{"compound": "CaIn2O6Sn", "space_group": "R3, rhombohedral", "method": "r²SCAN", "a [angstrom]": 5.531, "length of lattice vector c [angstrom]": 14.74, "calculated density [g/cm³]": 6.180, "avg. NN distance rNN [angstrom]": 2.111, "shortest In–neighbor distance in the first coordination shell [angstrom]": 2.110, "maximum first-shell bond length around indium [angstrom]": 2.280}
{"compound": "MgS3Te2Zn4", "space_group": "R3m, rhombohedral", "method": "r²SCAN", "a [angstrom]": 4.042, "length of lattice vector c [angstrom]": 50.41, "calculated density [g/cm³]": 4.450, "avg. NN distance rNN [angstrom]": 2.428}
{"compound": "BrFK", "space_group": "I4/mmm, tetragonal", "method": "r²SCAN", "a [angstrom]": 3.842, "length of lattice vector c [angstrom]": 19.37, "calculated density [g/cm³]": 3.206, "avg. NN distance rNN [angstrom]": 2.486, "average distance from K to its 5 nearest neighbors [angstrom]": 2.704}
{"compound": "Ca2CoPt3", "space_group": "C2/m, monoclinic", "method": "GGA-PBEsol", "a [angstrom]": 8.816, "unit-cell edge length b [angstrom]": 5.409, "length of lattice vector c [angstrom]": 5.160, "calculated density [g/cm³]": 11.55, "avg. NN distance rNN [angstrom]": 2.722, "conventional-cell β [deg]": 122.2}
{"compound": "CsHNaP", "space_group": "P3m1, trigonal", "system": "pressure: 1 GPa", "method": "r²SCAN", "a [angstrom]": 5.043, "length of lattice vector c [angstrom]": 4.729, "calculated density [g/cm³]": 2.996, "avg. NN distance rNN [angstrom]": 2.212, "shortest H–neighbor distance in the first coordination shell [angstrom]": 1.438, "maximum first-shell bond length around hydrogen [angstrom]": 1.438}
{"compound": "Mn2Sb2Sr", "space_group": "P-3m1, trigonal", "system": "ε_biax = -1% in the (0001) plane", "lab value": "unstrained Mn2Sb2Sr (trigonal CaAl2Si2-type, P-3m1): a = 4.589, c = 7.753 Å (300 K, hexagonal setting, powder XRD)", "method": "GGA-PBEsol", "remark": "not the ground state", "a [angstrom]": 4.217, "length of lattice vector c [angstrom]": 7.959, "calculated density [g/cm³]": 5.976, "avg. NN distance rNN [angstrom]": 2.738, "shortest Sr–neighbor distance in the first coordination shell [angstrom]": 3.271, "maximum first-shell bond length around strontium [angstrom]": 3.271}
{"compound": "NaAlVO4", "space_group": "I-4", "method": "r²SCAN", "a [angstrom]": 5.169, "length of lattice vector c [angstrom]": 7.563, "calculated density [g/cm³]": 2.711, "avg. NN distance rNN [angstrom]": 1.846}
{"compound": "ordered In0.5Ga0.5Se", "space_group": "Cm, monoclinic", "method": "rev-vdW-DF2", "a [angstrom]": 11.21, "unit-cell edge length b [angstrom]": 3.967, "length of lattice vector c [angstrom]": 4.823, "calculated density [g/cm³]": 5.631, "avg. NN distance rNN [angstrom]": 2.545, "conventional-cell β [deg]": 109.7}
{"compound": "In5Ga2P5As2", "space_group": "R3m", "system": "at 1 GPa", "method": "HSE", "a [angstrom]": 4.107, "length of lattice vector c [angstrom]": 70.64, "calculated density [g/cm³]": 4.915, "avg. NN distance rNN [angstrom]": 2.476, "shortest P–neighbor distance in the first coordination shell [angstrom]": 2.356, "maximum first-shell bond length around phosphorus [angstrom]": 2.549}
{"compound": "chromium disulfide", "space_group": "Pa-3, cubic", "method": "r²SCAN", "a [angstrom]": 5.770, "calculated density [g/cm³]": 4.016, "avg. NN distance rNN [angstrom]": 2.386}
{"compound": "barium zincate", "space_group": "R-3m, rhombohedral", "method": "GGA-PBEsol", "a [angstrom]": 4.072, "length of lattice vector c [angstrom]": 18.14, "calculated density [g/cm³]": 4.488, "avg. NN distance rNN [angstrom]": 1.981, "shortest O–neighbor distance in the first coordination shell [angstrom]": 1.749, "maximum first-shell bond length around oxygen [angstrom]": 1.749}
{"compound": "GaMg2N4P", "space_group": "Pmn2_1, orthorhombic", "system": "ε_biax = +1.6% in the (001) plane", "method": "r²SCAN", "a [angstrom]": 6.242, "unit-cell edge length b [angstrom]": 5.723, "length of lattice vector c [angstrom]": 5.028, "calculated density [g/cm³]": 3.797, "avg. NN distance rNN [angstrom]": 1.787, "shortest N–neighbor distance in the first coordination shell [angstrom]": 1.643}
{"compound": "LaYCu2O2Te2", "space_group": "P4mm", "method": "HSE", "a [angstrom]": 4.079, "length of lattice vector c [angstrom]": 9.443, "calculated density [g/cm³]": 6.788, "avg. NN distance rNN [angstrom]": 2.481}
{"compound": "AsBaGeRh2", "space_group": "I4mm, tetragonal", "system": "ε_biax = +3% in the (001) plane", "method": "r²SCAN", "a [angstrom]": 4.218, "length of lattice vector c [angstrom]": 12.44, "calculated density [g/cm³]": 7.360, "avg. NN distance rNN [angstrom]": 2.658, "shortest Ba–neighbor distance in the first coordination shell [angstrom]": 3.482, "maximum first-shell bond length around barium [angstrom]": 4.218}
{"compound": "Au2BaSn2", "space_group": "I4/mmm, tetragonal", "method": "r²SCAN", "a [angstrom]": 4.781, "length of lattice vector c [angstrom]": 11.61, "calculated density [g/cm³]": 9.619, "avg. NN distance rNN [angstrom]": 2.981, "shortest Sn–neighbor distance in the first coordination shell [angstrom]": 2.823, "maximum first-shell bond length around tin [angstrom]": 2.823}
{"compound": "alpha-germanium selenide", "space_group": "Pnma, orthorhombic", "system": "ε_biax = -1.5% in the (001) plane", "lab value": "GeSe (orthorhombic alpha-GeSe, Pnma): a = 10.833, b = 3.836, c = 4.395 Å (single crystal, 250.7 K, Pnma setting, single-crystal XRD, on the paper's own axes); unstrained GeSe (orthorhombic, Pnma): density = 5.529 g/cm³", "method": "r2SCAN+rVV10", "a [angstrom]": 10.80, "unit-cell edge length b [angstrom]": 3.743, "length of lattice vector c [angstrom]": 4.626, "calculated density [g/cm³]": 5.383, "avg. NN distance rNN [angstrom]": 2.547, "shortest Se–neighbor distance in the first coordination shell [angstrom]": 2.547}